crystal  symmetry  case  method  bulk modulus [GPa]  lab value
chalcopyrite Ga<sub>0.5</sub>Al<sub>0.5</sub>As  -  -  GFN1-xTB (tight binding)  61  -
cubic La<sub>3</sub>PbTe<sub>4</sub>  Pm-3m  -  GGA-PBEsol  56  -
cubic Ca<sub>4</sub>SO<sub>3</sub>  Pm-3m  -  GGA-PBE  83  -
hexagonal Zr<sub>2</sub>RuC  P6<sub>3</sub>/mmc  -  r²SCAN  183  -
fcc Cu  -  -  GGA-PBEsol  165  bulk modulus 137 GPa
rock-salt MgS  Fm-3m  +3% uniaxial strain along [110]  GGA-PBEsol  73  unstrained MgS (Fm-3m): bulk modulus 78.9 GPa
PdAuSnSb  P3m1  -  PET-OMAD-S (machine-learned potential)  99  -
rock-salt KBr  Fm-3m  -  GGA-PBEsol  16  bulk modulus 15 GPa (adiabatic)
hexagonal MoSiC<sub>2</sub>  P6<sub>3</sub>mc  -  PET-OMAD-S (machine-learned potential)  211  -
tetragonal ordered Mg<sub>0.5</sub>Zn<sub>0.5</sub>Te  P-4m2  biaxially strained by -1.5% in the (001) plane  GGA-PBEsol  46  -
trigonal ScYGaN<sub>3</sub>  P3m1  -  PET-OMat-S+D3(BJ) (machine-learned potential)  183  -
AlB2-type YB<sub>2</sub>  -  -  DFT-LDA  182  -
face-centered cubic Ir  -  -  GGA-PBEsol  391  bulk modulus 355 GPa
rhombohedral AlBP<sub>2</sub>  R3m  -  GGA-PBEsol  108  -
fcc Al  -  -  GGA-PBEsol  82  bulk modulus 72 GPa (fcc, isothermal)
BeZn2S2Se  P3m1  -  PET-OMat-S (machine-learned potential)  69  -